Computed values

r2SCAN+rVV10 gives SiS2 (space group P21/c) a computed smallest direct gap of 3.569 eV.
r²SCAN predicts that the barium thallium tantalum oxide Ba2TlTaO6 (space group #225) (-1.6% uniaxial strain along [001]) has a computed smallest direct gap of 3.175 eV.
HISS predicts that RuCo2GeSi2 (space group P4mm) has a V/N of 11.4 Å³/atom.
r²SCAN predicts that the Ba-Pt-Zn compound Ba2PtZn (space group #38) (on the lattice of Sr2PtZn) has a mean nearest-neighbour distance of 2.899 Å and an avg. NN distance at the Ba site (7 neighbors) of 3.306 Å.
GGA-PBEsol predicts that BeMgSn2As4 (space group I-4) has a c13 of 44.89 GPa, a c33 of 91.64 GPa, a c44 of 38.19 GPa, a Poisson's ratio (Voigt–Reuss–Hill average) of 0.285, a polycrystalline longitudinal sound velocity of 4.497 km/s and a transverse sound velocity vt of the polycrystalline aggregate of 2.466 km/s.
r²SCAN predicts that CdSSeZn (space group #186) (on the lattice of MgZnSSe) has a computed smallest direct gap of 1.877 eV. In the lab, Cd0.5Zn0.5S0.5Se0.5 (wurtzite, P63mc) shows a band gap of 2.43 eV (film, 300 K, optical transmission).
r²SCAN gives B2Ga4As3Sb3 (space group P3m1) (remark: without LO-TO splitting) a highest Γ-point phonon frequency of 591 cm^-1.
rVV10 predicts that 3R-TaS2 (space group R3m) (-3% uniaxial strain along [0001]) has a V/N of 19.5 Å³/atom. As measured, unstrained TaS2 (Fmm2) has a volume of 35.06 Å³/atom (diffraction).
HSE predicts that Au2BaSeSiTe3 (space group #1) has a computed Eg of 1.13 eV.
PET-OMat-S+D3(BJ) (machine-learned potential) gives N2O2S3 (space group #15) (at 2 GPa) (remark: without LO-TO splitting) a highest Γ-point phonon frequency of 1116 cm^-1.
r²SCAN predicts that the zinc lead selenide ZnPb2Se3 (space group #164) (remark: doubtful: the gap is so narrow that the bands may be crossed or inverted) has a computed Eg of 0.05 eV.
HSE gives Ba5OSb2Te (space group #123) (on the lattice of Ba5Sb2OSe) a computed smallest direct gap of 1.049 eV.
mBEEF gives ordered VGe0.25Sn0.75 (space group #215) (remark: not the ground state) a net magnetic moment μ of 1.55 μ_B/atom.
GGA-PBEsol predicts that CaF2-type Ga2Pt (+2% uniaxial strain along [001]) (remark: without LO-TO splitting) has a highest Γ-point phonon frequency of 173 cm^-1.
vdW-DF3-opt2 predicts that the potassium lithium magnesium telluride KLiMgTe2 (space group #156) has a c13 of 13.17 GPa, a c33 of 38.33 GPa, a c44 of 15.74 GPa, a Poisson's ratio (Voigt–Reuss–Hill average) of 0.249, a polycrystalline longitudinal sound velocity of 3.533 km/s and a transverse sound velocity vt of the polycrystalline aggregate of 2.041 km/s.
HSE predicts that Ti2Ge (space group I4/mcm) (remark: without LO-TO splitting) has a highest Γ-point phonon frequency of 351 cm^-1.
r²SCAN predicts that BeSeTe4Zn4 (space group #44) (+1.5% biaxial strain in the (100) plane) (remark: without LO-TO splitting) has a highest Γ-point phonon frequency of 456 cm^-1.
r²SCAN predicts that Ge3Hf3N8 (space group #166) (-3% biaxial strain in the (11-20) plane) has an energy relative to the unstrained structure of 25.47 meV per atom and a half-trace of the in-plane stress tensor (compression negative) of -11.37 GPa.
HSE gives the potassium rubidium chromium hydride KRbCrH5 (space group #47) (remark: not the ground state) a highest zone-center phonon frequency of the computed cell of 1542 cm^-1, a max. atomic spin moment ms of 2.398 Bohr magnetons and a Rb2CrH5–K2CrH5 mixing energy (P4/mmm endmembers as reference) of 0.032 meV per atom.
LDA predicts that the Ti-Cu-Co-Al compound TiCuCoAl (space group #216) has a V/N of 12.2 Å³/atom.
HSE gives the Nb-Au compound NbAu3 (space group #166) (remark: doubtful: it relaxed to a cell whose proportions differ from the given one's by over 8%) a density of electronic states g(E) within roughly 0.4 eV on either side of the Fermi level of 0.978 states/eV per atom.
GGA-PBEsol gives Al2SSeTe (space group #9) (remark: doubtful) an electron band mass of 0.37 m_0.
r²SCAN predicts that Cd6HgSe3Te4 (space group #160) has a formation enthalpy of -0.57 eV atom⁻¹.
r²SCAN predicts that Ca5TeSe4 (space group Immm) (at 0.5 GPa) has an a-axis lattice constant of 4.239 Å, a b-axis lattice constant of 6.024 Å, a unit-cell edge length c of 21.25 Å, a density of 3.942 g cm⁻³, a mean nearest-neighbour distance of 2.961 Å and a minimum distance from Te to its nearest neighbors of 3.012 Å.